Computed values

DFT (r2SCAN) run on rhombohedral In2Al5P3As4 (space group R3m) (remark: doubtful) finished: lattice constant c = 69.32 Å
DFT (r2SCAN) run on monoclinic LaAlSeS (space group Pm), biaxial ε∥ = +1.6%, (001) plane finished: lowest optical phonon at the zone centre (negative if imaginary) = 118.3 cm⁻¹
HLE17 run on orthorhombic VO2At (space group Cmcm), keeping the TaO2At lattice finished: density of states within about 0.2 eV of the Fermi level = 0.555 states/eV per atom
DFT (r2SCAN) run on tetragonal ZrMoGe2Sb2 (space group P4mm) (remark: doubtful) finished: resistivity at 300 K = 55.9 μΩ cm
PBEsol+DMFT run on Co2AlSi (space group Fm-3m) finished: theoretical band gap = 0.00 eV
HSE12s run on orthorhombic PbSi3CGe3 (space group Amm2), (010) plane strained biaxially by +2.25%, remaining dimensions unchanged finished: density of states within about 0.2 eV of the Fermi level = 0.218 states/eV per atom, energy relative to the unstrained cell = 9.069 meV/atom, mean in-plane stress, positive in tension = 3.246 GPa
DFT (PBEsol) run on Fe9Zn2Cd (space group Cmmm) (remark: doubtful) finished: mean distance from Cd to its 12 nearest neighbours = 2.644 Å
Vashishta (force field) run on SiO2 (space group P21/c), -0.8% biaxial strain in the (001) plane finished: volume = 13.7 Å³ per atom [observed: unstrained SiO2 (P3121): volume = 12.62 Å³/atom (diffraction)]
r2SCAN+rVV10 run on triclinic Sc2SnSi3O11 (space group P1), keeping the Al2SnSi3O11 lattice finished: theoretical smallest direct gap = 4.200 eV
MACE-MPA-0 (machine-learned potential) run on LuZr3 (space group Pmm2) finished: volume = 24.4 Å³ per atom
vdW-DF2 run on V6WMo (space group Amm2) finished: density of states within about 0.2 eV of the Fermi level = 1.388 states/eV per atom
DFT (PBEsol) run on rhombohedral BaAu3 (space group R-3m) finished: volume = 25.4 Å³ per atom
r2SCAN+SOC run on InGa3P2As2 (space group R3m) finished: volume = 22.8 Å³ per atom
hybrid DFT (HSE06) run on CaF2-type CoSi2 (remark: without LO-TO splitting) finished: highest zone-center phonon frequency = 350 cm⁻¹
DFT (PBEsol) run on fcc Ir (space group Fm-3m), +1.6% biaxial strain in the (111) plane, other dimensions held finished: resistivity times mean free path, ρλ (in the basal plane) = 3.724 10⁻¹⁶ Ω m², resistivity times mean free path, ρλ (along c) = 3.838 10⁻¹⁶ Ω m², energy relative to the unstrained cell = 20.22 meV/atom, mean in-plane stress, positive in tension = 13.70 GPa
DFT (PBEsol) run on orthorhombic TiGeSi2O8 (space group Immm), biaxial ε∥ = +1.6%, (001) plane finished: theoretical band gap = 1.60 eV
hybrid DFT (HSE06) run on cubic Mo2Rh (space group Fd-3m) finished: theoretical band gap = 0.00 eV
evGW0@r2SCAN run on rhombohedral Ga3ScO6 (space group R-3) finished: theoretical smallest direct gap = 4.820 eV
mTASK run on trigonal Mg2CdZn3Te6 (space group P3m1) finished: theoretical band gap = 2.58 eV
PET-OMat-S (machine-learned potential) run on hexagonal LaIr3Ge2 (space group P6/mmm) finished: formation energy = -0.67 eV per atom
DFT (PBEsol) run on In2S (space group P-3m1) (remark: doubtful) finished: density of states within about 0.4 eV of the Fermi level = 0.348 states/eV per atom
evGW0@PBEsol run on tetragonal TiSnS4 (space group I-4) finished: theoretical band gap = 2.68 eV
rVV10 run on Zr2S4Br3Cl (space group P1) (remark: doubtful) finished: mean electron effective mass = 2.78 electron masses
PBEsol on HSE06 bands + SOC run on chalcopyrite MgGeP2 finished: electron mobility at 300 K (mean over directions) = 421.0 cm²/(V s), electron mobility at 300 K (in the basal plane) = 468.2 cm²/(V s), hole mobility at 300 K (mean over directions) = 299.9 cm²/(V s), hole mobility at 300 K (in the basal plane) = 240.8 cm²/(V s), hole mobility at 300 K (along c) = 418.1 cm²/(V s)
PET-OMAD-S (machine-learned potential) run on trigonal BaCaZn2Al2 (space group P-3m1) finished: shear modulus (Hill average) = 26.65 GPa, Young's modulus (Hill average) = 65.96 GPa, elastic constant C11 = 95.69 GPa, elastic constant C12 = 23.95 GPa, elastic constant C13 = 20.68 GPa, elastic constant C33 = 63.07 GPa
DFT (PBEsol) run on NaLiAu2Pb2Te4 (space group P2) finished: longitudinal speed of sound in a polycrystal = 2.274 km/s, transverse speed of sound in a polycrystal = 1.107 km/s, elastic Debye temperature = 120.0 K
PET-OMAD-S (machine-learned potential) run on 4H-SiC (space group P6_3mc), at 7.5 GPa finished: bulk modulus = 243 GPa [observed: SiC (4H, P63mc) at ambient pressure: bulk modulus = 220 GPa (300 K)]
DFT (PBEsol) run on CdScSbTe (space group R3m) finished: formation energy = -0.40 eV per atom
DFT (r2SCAN) run on orthorhombic WPdNi (space group Cmcm) finished: density of states within about 0.2 eV of the Fermi level = 0.620 states/eV per atom
DFT (PBEsol) run on orthorhombic MgS (space group Pmmn) finished: shear modulus (Hill average) = 14.01 GPa, Young's modulus (Hill average) = 37.77 GPa, Poisson's ratio (Hill average) = 0.348, longitudinal speed of sound in a polycrystal = 5.593 km/s, transverse speed of sound in a polycrystal = 2.697 km/s
DFT (PBEsol) run on Zr3Ge3Ta2C2 (space group Fmmm) finished: theoretical band gap = 0.00 eV
DFT (r2SCAN) run on tetragonal TiCoSi (space group P4/nmm) finished: density of states within about 0.4 eV of the Fermi level = 0.644 states/eV per atom, highest zone-centre vibration of the computed cell = 430.4 cm⁻¹